First-principles data

HISS predicts that the (0 1 0) surface plane of In5NP2As2 (space group Cm) (t_film = 8.2 Å) has an ionization energy of 5.77 eV. LAK predicts that Ga2AlN3 (space group P-4m2) has a theoretical largest eigenvalue gap in the neighborhood of the Fermi level of 3.299 eV and a theoretical HOMO-LUMO gap of 3.299 eV. When Ga2AlN3 (alloy, P63mc) is measured, the band gap is 4.09 eV (film, photoluminescence peak).